Simulation summary

SCAN gives alpha-trimagnesium dibismuthide (space group #164) a volume of 27.6 Å³ per atom.

BEEF-vdW gives Cr5Si3 (space group I4/mcm) a volume of 11.8 Å³ per atom. In experiments on Cr5Si3 (I4/mcm), the volume is 12.18 Å³/atom (diffraction).

MS2 predicts that La3Se4 (space group #220) has a volume of 26.2 Å³ per atom. In experiments on La3Se4 (I-43d), the volume is 26.56 Å³/atom (diffraction).

vdW-DF-cx predicts that L21 Ni2NbAl has a volume of 13.1 Å³ per atom.

HSE06 gives Cs2ZnGe3Te8 (space group P212121) a volume of 39.5 Å³ per atom. When it is measured, the volume is 35.86 Å³/atom (293 K, diffraction).

MACE-MPA-0 (a learned potential that was trained on PBE), at its own relaxed structure and not DFT's gives mercury dichloride (space group #62) a volume of 33.7 Å³ per atom. In experiments on HgCl2 (Pnma), the volume is 27.37 Å³/atom (diffraction).

BLYP gives C15 TaCo2 (space group Fd-3m) a volume of 13.1 Å³ per atom. Measurements on it find a volume of 12.59 Å³/atom (diffraction).

SCAN gives orthorhombic silicon monophosphide a volume of 21.4 Å³ per atom. As measured, it has a volume of 20.64 Å³/atom (293 K, diffraction).